| compound | space group | system | lab value | theory | calculated direct band gap [eV] |
|---|---|---|---|---|---|
| 2H-LiNbS2 | P63/mmc | at 3 GPa | - | GW (G0W0@PBE) | 2.056 |
| AlB$_{2}$N$_{2}$P | I$\bar{4}$m2 | -1.2% uniaxial strain along [100] | - | HSE06@PBE | 2.055 |
| rock-salt RbF | Fm-3m | - | band gap = 10.4 eV | DFT (PBEsol) | 5.729 |
| β-cristobalite SiO2 | I-42d | -3% biaxial strain in the (001) plane | unstrained SiO2 (P42/mnm): optical gap = 8.75 eV (single crystal, 290 K, optical absorption threshold) | HSE06@PBE | 7.895 |
| half-Heusler ScNiSb | F$\bar{4}$3m | +1% biaxial strain in the (111) plane, other dimensions held | - | hybrid DFT (HSE06) | 1.605 |
| InAl$_{2}$NAs$_{2}$ | I$\bar{4}$m2 | +2% biaxial strain in the (001) plane, other dimensions held | - | hybrid DFT (HSE06) | 0.391 |
| wurtzite zinc oxide | P6$_{3}$mc | - | band gap = 3.35 eV (hexagonal) | B3LYP | 2.894 |
| cubic aluminum phosphide | - | - | smallest direct gap = 3.6 eV (cubic, 4.2 K, at Γ point) | optB86b-vdW | 3.196 |